Calculated properties

Calculations on K3NaAg2SbBi (space group Pm, #6) with HSE yield an energy of mixing from Na4Ag2SbBi and K4Ag2SbBi in the Amm2 structure of 13.92 meV/atom. With BEEF-vdW, we obtain for a thin (100)-oriented layer of MgPtIn (roughly 14 Å in thickness, outermost In sites occupied by Ga) a work function of 4.07 eV. With HSE12s, we obtain for the neutral point defect V_Ta (site 2 of 2) in ordered Ta2.5Nb0.5Rh (space group P-4m2, #115) (periodic cell with 32 atoms) a density of states within about 0.4 eV of the Fermi level of 0.556 states/eV per atom. With N12-SX, we obtain for a sheet of AgBSe2 (space group P-1) (2 layers) a calculated band gap of 2.15 eV. Calculations on a (1 1 0)-oriented Ag2PbBr4 surface (space group C2/m, #12) (thickness t = 12.7 Å) with HSE (remark: doubtful: it includes the strain energy of another functional's geometry) yield a surface energy of 0.12 J/m2. With mBEEF, we obtain for the (11-20) surface of Pt3CuAl6 (space group P3m1) (8.4 Å film) a work function of 4.90 eV. With GGA-PBEsol, we obtain for the neutral point defect V_Rh in Mg3RhPt2 (space group P-3m1, #164) (vs. pure elements, 48 atoms/cell) a formation energy of 0.91 eV. With GGA-PBEsol, we obtain for the point defect Bi_Sb in HgSb2 (space group P-3m1, #164) (5.56% Bi doping) a density of states within about 0.4 eV of the Fermi level of 0.402 states/eV per atom. Calculations on the neutral point defect V_W (next to 6 Ta and 2 W) in Ta2W3 (space group R-3m, #166) (periodic cell with 35 atoms) with r2SCAN+SOC yield a density of states within about 0.4 eV of the Fermi level of 0.526 states/eV per atom. With GGA-PBEsol, we obtain for BaZrO3 (space group I4/mcm) an elastic constant C11 of 264.4 GPa, an elastic constant C12 of 93.29 GPa, an elastic constant C13 of 94.57 GPa and an elastic constant C33 of 324.0 GPa. Calculations on the point defect Ge_As in Sc2AsO (space group R-3m, #166) (1/7 substitution) with r2SCAN+D3(BJ) yield a density of states within about 0.4 eV of the Fermi level of 0.365 states/eV per atom. With HSE, we obtain for a (1 0 1)-oriented MoIr5Al4 surface (space group P4/mmm, #123) (thickness t = 8.6 Å) a work function of 3.91 eV. With r²SCAN, we obtain for the (110) surface of TaRu2Fe (space group Fm-3m) (6.5 Å film) a density of states within about 0.2 eV of the Fermi level of 0.675 states/eV per atom, a spin polarisation near the Fermi level of -17.03 % and a largest spin moment on one atom of 3.383 μB. Calculations on the neutral point defect In_Pd in CaPd2In7 (space group I4/mmm, #139) (vs. pure elements, 30 atoms/cell) with SevenNet-0 (machine-learned potential) yield a formation energy of 1.52 eV. Calculations on a (1 1 0)-oriented ZrIrPdAl surface (space group F-43m, #216) (thickness t = 4.5 Å) with r2SCAN+rVV10 yield a work function of 3.97 eV. With HSE, we obtain for a (0 1 0)-oriented BeHg4Te5 surface (space group Cm, #8) (thickness t = 8.9 Å) an electron affinity of 3.90 eV. With r²SCAN, we obtain for a thin (100)-oriented layer of Fe10Si (roughly 10 Å in thickness, outermost Fe sites occupied by Co) a density of states within about 0.2 eV of the Fermi level of 0.564 states/eV per atom, a spin polarisation near the Fermi level of -44.39 % and a largest spin moment on one atom of 2.983 μB. Calculations on a thin (110)-oriented layer of Fe5WSi4 (roughly 8 angstroms thick, using the ordered phase's crystallographic axes, outermost iron atoms replaced by cobalt) with r²SCAN yield a density of states within about 0.2 eV of the Fermi level of 0.527 states/eV per atom. With r2SCAN+SOC, we obtain for the point defect W_Ta (site 2 of 2) in Ta4VMoC4 (space group P-1, #2) (1/12 substitution) (remark: doubtful: it includes the strain energy of another functional's geometry) a substitution energy of 1.15 eV. With GGA-PBEsol, we obtain for the neutral point defect Sn_Te (5-fold site) in Cs2PbSn2Te4 (space group C2/m, #12) (periodic cell with 27 atoms) (remark: doubtful: the moment doesn't fit the electron count, so bands are partly filled on this k-mesh) a calculated gap between filled and empty levels of 0.000 eV. With DD-r2SCANH, we obtain for ordered Cd0.25Zn0.75Se (space group Amm2, #38) a calculated widest gap near the Fermi level of 2.355 eV and a calculated gap between filled and empty levels of 2.355 eV. When Cd0.25Zn0.75Se (alloy, F-43m) is measured, the band gap is 2.46 eV (film, 15 K, photoluminescence). With r²SCAN, we obtain for the point defect Be_Al in RuAl2 (space group I4/mmm, #139) (1/18 substitution) a substitution energy of 0.87 eV. Calculations on a (1 0 0)-oriented TaNb2Ge2 surface (space group P4/mbm, #127) (thickness t = 10.2 Å) with HSEsol yield a work function of 4.36 eV. With PET-MAD-S 1.6 (machine-learned potential), we obtain for the neutral point defect V_Pt in La3Pt2Si4 (space group C2/m, #12) (vs. pure elements, 27 atoms/cell) a formation energy of 2.66 eV. Calculations on a (10-11)-oriented Ru surface (thickness t = 10.2 Å) with LDA yield a work function of 5.30 eV. In experiments on Ru (hexagonal close packed, P63/mmc), the work function is 4.71 eV. Calculations on a (1 1 0)-oriented Sc4PS4 surface (space group I4/m, #87) (thickness t = 11.5 Å) with HSE yield a density of states within about 0.2 eV of the Fermi level of 0.214 states/eV per atom. Calculations on the point defect Na_Al (1-fold site) in rhombohedral Al4C3 (space group R-3m, #166) (2.78% Na doping) with HSE yield a calculated widest gap near the Fermi level of 1.443 eV, a calculated gap between filled and empty levels of 0.000 eV and a largest spin moment on one atom of 0.385 μB. As measured, undoped Al4C3 (R-3m) has a band gap of 2.3 eV (single crystal, optical absorption). Calculations on V substituting for Nb in NbMo7 (space group P4/mmm) (1 in 4) with r2SCAN+SOC yield a density of states within about 0.4 eV of the Fermi level of 0.509 states/eV per atom. Calculations on a (1 0 0)-oriented Ti5Cu surface (space group Cmmm, #65) (thickness t = 4.0 Å) with r²SCAN yield a mean distance to the nearest neighbour of 2.609 Å, a distance between the film's outermost nuclei of 2.304 Å and a shortest distance between two atoms of 2.592 Å. Calculations on Mg3PdAu (space group Cmcm, #63) with PET-OMat-S (machine-learned potential) yield a shear modulus (Hill average) of 27.75 GPa, a Young's modulus (Hill average) of 73.24 GPa, a Poisson's ratio (Hill average) of 0.320, a longitudinal speed of sound in a polycrystal of 3.872 km/s, a transverse speed of sound in a polycrystal of 1.993 km/s and an elastic Debye temperature of 254.1 K. Calculations on FeIr2 (space group C2/m) with HSE (remark: not the ground state) yield a density of states within about 0.2 eV of the Fermi level of 0.464 states/eV per atom, a spin polarisation near the Fermi level of -13.67 % and a largest spin moment on one atom of 3.579 μB. With HISS, we obtain for a (0 1 0)-oriented La3GaO surface (space group C2/m, #12) (thickness t = 8.7 Å) (remark: doubtful: it includes the strain energy of another functional's geometry) a surface energy of 0.82 J/m2.